Calculated properties

Ta₃Rh₅ [Cmmm], +2.4% biaxial strain parallel to (010), zero out-of-plane strain / r2SCAN meta-GGA (remark: doubtful) / energy relative to the unstrained cell 30.08 meV/atom
LaYMn₄Si₄ [Cmmm] / optB88-vdW / density of states within about 0.2 eV of the Fermi level 0.637 states/eV per atom / spin polarisation near the Fermi level -16.34 % / largest spin moment on one atom 1.901 μB
monoclinic Ba₂BiTaO₆, +1% uniaxial strain parallel to [100] / HSE06 hybrid DFT / calculated smallest direct gap 3.560 eV [experiment: Ba2BiTaO6 (R-3): band gap = 3.2 eV (film, 40 nm, optical absorption)]
Mo₂CrTiN₄ [P-3m1] / MACE-MPA-0 (machine-learned potential) / elastic constant C44 156.2 GPa / Poisson's ratio (Hill average) 0.306 / longitudinal speed of sound in a polycrystal 9.053 km/s / transverse speed of sound in a polycrystal 4.782 km/s / elastic Debye temperature 748.1 K
Sc₂TaMn [Imm2] / DFT (PBEsol) / energy of formation 0.03 eV per atom
NiPd3InBi [P3m1], on the lattice of NiCu3InBi / vdW-DF2 / density of states within about 0.2 eV of the Fermi level 0.404 states/eV per atom
CdGa₄P₄S [R3m] / DFT (PBEsol) / volume 20.9 Å³ per atom
Li₃CeSb₂ [P-3m1], under +2.4% shear between [11-20] and [1-100] / DFT (PBEsol) / mean distance to the nearest neighbour 2.794 Å / shortest distance from Li to its first shell of neighbours 2.696 Å / longest distance from Li to its first shell of neighbours 3.196 Å